| Formula | Symmetry | System | Method | Remark | Result | experiment |
|---|---|---|---|---|---|---|
| CuRhSiZn | F-43m | - | r²SCAN-L | - | formation energy -0.08 eV per atom | - |
| MoSi6TaW | Fmm2 | - | r²SCAN+SOC | - | formation energy -0.37 eV per atom | - |
| zinc-blende CdSe | F-43m | +3% uniaxial strain along [110], other dimensions held | PBE0 | - | calculated min. direct gap 2.011 eV; total energy per atom referenced to zero strain 6.098 meV per atom; uniaxial tensile stress (negative in compression) 2.242 GPa | unstrained CdSe (zincblende, F-43m): band gap 1.67 eV |
| HfMgO6Sc2 | R3 | - | DFT (LDA) | - | formation energy -3.76 eV per atom | - |
| CsO3RbSn2 | R-3m | -0.8% (10-10) biaxial strain | DFT (r2SCAN) | - | volume 24.8 Å³ per atom | - |
| SrCuSi | I41md | - | r²SCAN+SOC | - | mean density of states in a window of roughly ±0.2 eV centred on E_F 0.458 states/eV per atom | - |
| AsBeNa | P-6m2 | - | DFT-PBEsol | - | volume 19.0 Å³ per atom | AsBeNa (P63/mmc): volume 18.85 Å³/atom (diffraction) |
| CdHgSTe | Cm | - | hybrid DFT (HSE06) | - | electron effective mass m* 0.07 m_0 | - |
| Ge5C | P21 | +4.5% uniaxial strain along [010], other dimensions held | WC | - | mean density of states in a window of roughly ±0.4 eV centred on E_F 0.270 states/eV per atom | - |
| Ca2GaMg3 | R-3m | - | HSE03 | - | calculated band gap 0.00 eV | - |
| AlMoN2Ti2 | Imm2 | at p = 16 GPa | hybrid DFT (HSE06) | - | volume 11.0 Å³ per atom | - |
| Nb2WB6 | R-3m | - | optB88-vdW | doubtful: the cell and its end members may not have kept one structure | ΔE_mix vs. P6/mmm NbB2 and P6/mmm WB2 -3.737 meV per atom | - |
| MoPt4V | Pmmm | - | PET-MAD-S 1.6 (machine-learned potential) | - | bulk modulus K 231 GPa | - |
| orthorhombic iron diselenide | - | at p = 8 GPa | WC | - | calculated min. direct gap 0.933 eV | - |
| Ir2MoZr3 | Cmmm | - | hybrid DFT (HSE06) | - | lowest optical phonon frequency at Γ (imaginary shown as negative) 102.9 cm⁻¹ | - |
| GeLa2MoO8 | I-4 | - | DFT (r2SCAN) | - | lowest optical phonon frequency at Γ (imaginary shown as negative) 75.59 cm⁻¹; direction-averaged optical dielectric constant 4.285; directionally averaged long-wavelength refractive index 2.070; double refraction (n_e − n_o) -0.047 | - |
| TiW3S5Te3 | P3m1 | - | HSE06+D3(BJ) | - | formation energy -0.75 eV per atom | - |
| LaAgZn2 | R3m | - | DFT (r2SCAN) | - | density 7.154 g/cc; average nearest-neighbor distance ⟨d_NN⟩ 2.760 Å; lattice constant a 4.440 Å; avg. NN distance at the Ag site (10 neighbors) 2.954 Å | - |
| AlHfTa | Ima2 | same cell size and shape as HfTaGa | hybrid DFT (HSE06) | - | mean density of states in a window of roughly ±0.2 eV centred on E_F 0.319 states/eV per atom | - |
| GaIn4P3Sb2 | R3m | at p = 4 GPa | HISS | - | volume 26.1 Å³ per atom | - |
| Mg3Se2Te2Zn | R3m | - | hybrid DFT (HSE06) | - | calculated min. direct gap 2.230 eV | - |
| cubic potassium hexahydridosilicate | Fm-3m | - | DFT (r2SCAN) | - | lowest optical phonon frequency at Γ (imaginary shown as negative) 132.2 cm⁻¹ | - |
| CdCl6Cs2Sr | Fm-3m | ε_biax = +1.6% in the (110) plane, all other strains zero | DFT-PBEsol | - | calculated band gap 4.02 eV | - |
| MgZn3Hg2S5Se | Cm | - | DFT (r2SCAN) | - | formation energy -0.81 eV per atom | - |
| Ge3S5Se | Cm | +3% (001) biaxial strain | rVV10 | without LO-TO splitting | highest phonon wavenumber at q = 0 (without LO–TO splitting) 347 cm⁻¹ | - |
| BeZn2Te3 | P3m1 | at 1 GPa | hybrid DFT (HSE06) | - | volume 26.3 Å³ per atom | - |
| calcium hydride (CaH2) | Fm-3m | - | PET-OMAD-S (machine-learned potential) | - | arithmetic mean of the Voigt and Reuss shear moduli 32.98 GPa; E_VRH 79.88 GPa; elastic stiffness c11 92.04 GPa; elastic stiffness c12 23.09 GPa; elastic stiffness c44 32.02 GPa; frequency of the highest optical mode at Γ in the computed cell 1061 cm⁻¹ | - |
| InSbS3 | C2/m | +0.5% biaxial strain in the (100) plane | DD-RSH-CAM | - | calculated min. direct gap 1.972 eV | - |
| GePb5Sn2 | Pm | - | PET-MAD-S 1.6 (machine-learned potential) | - | lowest optical phonon frequency at Γ (imaginary shown as negative) 13.84 cm⁻¹ | - |
| AlMo | Pmma | - | PET-OMAD-S (machine-learned potential) | - | formation energy -0.10 eV per atom | - |
| BaMg | Pm-3m | - | MS-PBEl | - | mean density of states in a window of roughly ±0.2 eV centred on E_F 0.846 states/eV per atom; mean Fermi velocity ⟨v_F⟩ 5.051 10⁵ m/s | - |
| Al2As4Ga3P | R3m | - | DFT-PBEsol | - | volume 22.2 Å³ per atom | - |